First-principles data

When rhombohedral RbCrTe2 (rubidium chromium telluride) (space group R-3m) is calculated with r2SCANh, the calculated E_g is 0.89 eV. When trigonal Si5C5H2 (space group P-3m1) is calculated with DD-r2SCANH, the calculated E_g is 3.39 eV. We ran DFT-HSE06 on orthorhombic lanthanum yttrium oxide (space group Pnma) and found that its calculated E_g is 6.32 eV. When monoclinic Mg6Ti9N16 (magnesium titanium nitride) (space group C2/m) is calculated with DFT-r2SCAN, the calculated E_g is 0.65 eV. We ran DFT-HSE06 on monoclinic AsLiO6Y2 (space group P21/c) and found that its calculated E_g is 6.39 eV. When monoclinic GeIn2S4 (space group C2/m) is calculated with r2SCANh, the calculated E_g is 1.22 eV. We ran DFT-r2SCAN on monoclinic As2O7Sn (space group P21/c) and found that its calculated E_g is 3.59 eV. When monoclinic NaAg2AlF6 (sodium silver aluminum fluoride) (space group P21/c) is calculated with DFT-HSE06, the calculated E_g is 4.43 eV. We ran r2SCANh on CuGaSeS (space group I212121) and found that its calculated E_g is 1.66 eV. In the lab, CuGaSeS (I-42d) shows an optical gap of 1.92 eV (temperature not clearly stated, probably 77 K, absorption). We ran DFT-HSE06 on K3NaMg6Sn2O12 (space group C2/m) and found that its calculated E_g is 5.13 eV. When Ag2Al2Sn3GeS8 (space group P21) is calculated with DFT-HSE06, the calculated E_g is 2.50 eV. We ran DFT-HSE06 on tetragonal ZnTiNb2O8 (zinc titanium niobium oxide) (space group P-4m2) and found that its calculated E_g is 2.68 eV. We ran DFT-HSE06 on LiY6Al3Se14 (space group P3) and found that its calculated E_g is 2.70 eV. We ran DFT-HSE06 on LuMgScTiO6 (space group R-3) and found that its calculated E_g is 4.82 eV. We ran DFT-HSE06 on La2IrO6 (space group P21/c) and found that its calculated E_g is 2.00 eV. When hexagonal CaTa2O4 (calcium tantalum oxide) (space group P-6m2) is calculated with DFT-HSE06, the calculated E_g is 2.01 eV. We ran r2SCANh on orthorhombic CuZn23O24 (copper zinc oxide) (space group Cmmm) and found that its calculated E_g is 2.03 eV. We ran DFT-HSE06 on hexagonal CaMg2Te3 (calcium magnesium telluride) (space group P63/mmc) and found that its calculated E_g is 2.22 eV. We ran r2SCAN+rVV10 on trigonal strontium bromide (space group P-3m1) and found that its calculated E_g is 4.91 eV. When monoclinic Ba7Ca16CdBr48 (barium calcium cadmium bromide) (space group Cm) is calculated with r2SCAN0, the calculated E_g is 5.31 eV. When monoclinic BCuS2 (space group P21/c) is calculated with DFT-HSE06, the calculated E_g is 1.76 eV. As measured, BCuS2 (I-42d) has a band gap of 3.61 eV (powder, UV-Vis diffuse reflectance). When RbKAl2Ta2O6F6 (space group Cm) is calculated with DFT-r2SCAN, the calculated E_g is 5.33 eV. When monoclinic Li2Mg2Hf3N6 (lithium magnesium hafnium nitride) (space group C2/m) is calculated with DFT-HSE06, the calculated E_g is 2.79 eV. When tetragonal BaCd18Zn17Se36 (barium cadmium zinc selenide) (space group I-42m) is calculated with r2SCANh, the calculated E_g is 1.91 eV. When tetragonal As2CaSi (space group I-42d) is calculated with HSEsol, the calculated E_g is 1.47 eV. We ran evGW0 on tetragonal As4Ga5Sb (space group I-4) and found that its calculated E_g is 1.40 eV. We ran DFT-HSE06 on PbZrO4 (space group Cmmm) and found that its calculated E_g is 2.45 eV. We ran DFT-HSE06 on rhombohedral Ba7F8S3 (space group R-3m) and found that its calculated E_g is 4.48 eV. We ran DFT-HSE06 on InGaAl2Sb4 (space group I-42m) and found that its calculated E_g is 1.20 eV. We ran DFT-HSE06 on cubic K2CaOsO6 (potassium calcium osmium oxide) (space group Fm-3m) and found that its calculated E_g is 2.06 eV. We ran DFT-HSE06 on orthorhombic Ca3Cd2O5 (calcium cadmium oxide) (space group Immm) and found that its calculated E_g is 3.38 eV. When hexagonal strontium oxide (space group P63/mmc) is calculated with DFT-HSE06, the calculated E_g is 4.71 eV. Experimentally, SrO (Fm-3m) has a band gap of 6.0 eV.